DFT results

r²SCAN run on Co4Fe5Ni [P4/mmm], (110) facet, thickness t = 7.9 Å finished: total magnetic moment per atom = 2.24 μ_B/atom
rVV10 run on CrMo3S4Se4 [P3m1], Ta_Mo (next to 6 S), 1 out of 9 finished: calculated HOMO-LUMO energy gap ΔEHL = 0.000 eV
GGA-PBE run on Ge9Si7 [P3m1] finished: cell length a = 3.972 angstrom, c-axis lattice parameter = 26.08 angstrom
GGA-PBE run on 4H-gold [P6_3/mmc] finished: cell volume per atom = 18.4 Å³/atom; vs experiment: Au (Fm-3m): volume = 16.96 Å³/atom (diffraction)
GGA-PBEsol run on PdPtSi2Ti2 [Pmn2_1], (100) facet, thickness t = 3.8 Å finished: conduction band minimum below the vacuum level = 4.38 eV
r²SCAN run on Hf3O8Zr [Pmm2], V_O (q = 0) (site 3 of 6), 24-atom host supercell, chemical potentials taken from the elemental phases (remark: doubtful) finished: E_form = 6.51 eV
WC run on trigermanium tetranitride [P31c], V_Ge (q = 0) (site 2 of 2), N-rich limit, 28-atom supercell (remark: doubtful: it includes the strain energy of another functional's geometry) finished: E_form = 9.31 eV
GGA-PBEsol run on BaTe, (110) film, about 10 Å thick, with Cd for the outermost Ba finished: average nearest-neighbor distance ⟨dNN⟩ = 3.058 angstrom, height difference Δz between the highest and lowest atoms = 7.236 angstrom, minimum distance d_min from a substitution site to any atom in the rest of the slab = 2.868 angstrom
revPBE run on S5TeW3 [Cm], 2D form, 1-layer slab (remark: doubtful) finished: harmonic average of the effective mass of holes over crystal directions = 0.503 m₀
PBE+D3(BJ) run on BiSbSe2Te [R3m], 2D form, 2L finished: energy of cleavage = 0.43 J m⁻²
GGA-PBEsol run on B2 AgY, (110) facet, thickness t = 7.6 Å finished: surface formation energy = 1.14 J m⁻²
GGA-PBE run on Cd4SSe3 [Pm-3m], Se_S (q = 0), 32-atom host supercell, chemical potentials taken from the elemental phases finished: E_form = -0.02 eV
PBE0@PBE run on cubic gallium mononitride, (110) facet, thickness t = 6.4 Å finished: calculated lowest direct bandgap = 3.599 eV; vs experiment: bulk GaN (zincblende, F-43m): band gap = 3.3 eV (0 K)
revTPSS run on Al3GaP2Sb2 [R3m] (remark: doubtful: it includes the strain energy of another functional's geometry) finished: formation energy = -0.21 eV per atom
HSE06@PBE run on indium(II) telluride [R3m] finished: calculated lowest direct bandgap = 0.664 eV; vs experiment: InTe (tetragonal TlSe-type, I4/mcm): band gap = 0.4 eV (77 K, scanning tunnelling spectroscopy)
AM05 run on InN3ScY [I4mm], V_Sc (q = 0), simulation box of 30 atoms (remark: doubtful: the moment doesn't fit the electron count, so bands are partly filled on this k-mesh) finished: net μ_spin per cell = 2.423 Bohr magnetons, largest local spin magnetic moment μ_spin = 0.205 Bohr magnetons
revPBE run on lead monosulfide [P6_3mc] finished: formation energy = -0.54 eV per atom; vs experiment: PbS (Fm-3m): formation enthalpy = -100 kJ/mol (298 K)
LDA run on 4H-carborundum, Al_Si (site 1 of 2), 1 out of 16 (remark: doubtful: it includes the strain energy of another functional's geometry) finished: ΔE_sub = 1.80 eV
GGA-PBE run on Pb4PtRh [Cmme], (110) facet, thickness t = 7.6 Å finished: surface formation energy = 0.57 J m⁻²
r2SCAN+D3(BJ) run on Ge2Si2WZr [Amm2], (010) facet, thickness t = 4.8 Å (remark: doubtful: it includes the strain energy of another functional's geometry) finished: surface formation energy = 1.64 J m⁻²
SevenNet-l3i5 (machine-learned potential) run on Ni3Sn-type lanthanum trialuminide finished: maximum phonon frequency at Γ (simulation cell) = 275.5 cm⁻¹
BLYP run on corundum-type gallium sesquioxide, (0001) facet, thickness t = 9.0 Å finished: IP = 6.68 eV
RPBE run on BaF4Sr [P4/nmm], (100) facet, thickness t = 8.4 Å (remark: doubtful: it includes the strain energy of another functional's geometry) finished: surface formation energy = 0.34 J m⁻²
r²SCAN run on Cl2Cu2P2W, 2D form (remark: doubtful) finished: IP = 4.63 eV
GGA-PBEsol run on Bi2InSbTe6, Ti substituting for Bi (site 2 of 2) in a sheet, 1 in 4 finished: cell length a = 4.223 angstrom, lattice constant b = 7.369 angstrom, height difference Δz between the highest and lowest atoms = 7.519 angstrom, mean distance between the dopant and its 6 nearest neighbours = 2.797 angstrom, relative variation of the area per atom = -2.371 %
RPBE run on As2BaO8Pb2 [P1] (remark: doubtful: it includes the strain energy of another functional's geometry) finished: mixing enthalpy with respect to C2 Pb3As2O8 and C2 Ba3As2O8 = 2.88 meV atom⁻¹
GGA-PBE run on 2H-tungsten(IV) telluride, 2D form, 1-layer slab finished: IP = 4.68 eV
GGA-PBE run on Al2Mo [P4/mmm], V_Al (q = 0), (001)-oriented, in-plane biaxial strain of +0.75%, supercell size 48 atoms finished: average outward relaxation of the first-neighbor shell around the defect = -0.026 angstrom, maximum change in position of a host atom = 0.032 angstrom
PBE+D3(BJ) run on PtS2Se2Sn [Pm] finished: lowest zone-center optical phonon frequency (negative if imaginary) = 91.71 cm⁻¹
r²SCAN run on B6As [R-3m], Se substituting for As, 1 in 4 finished: largest local spin magnetic moment μ_spin = 0.271 Bohr magnetons
GGA-PBEsol run on defect chalcopyrite cadmium selenogallate [I-4], V_Ga (q = 0) (site 1 of 2), 35-atom host supercell, chemical potentials taken from the elemental phases finished: E_form = 3.35 eV
rVV10 run on 2H-SnS2 [P-3m1], sheet, 2 layers finished: energy of cleavage = 0.36 J m⁻²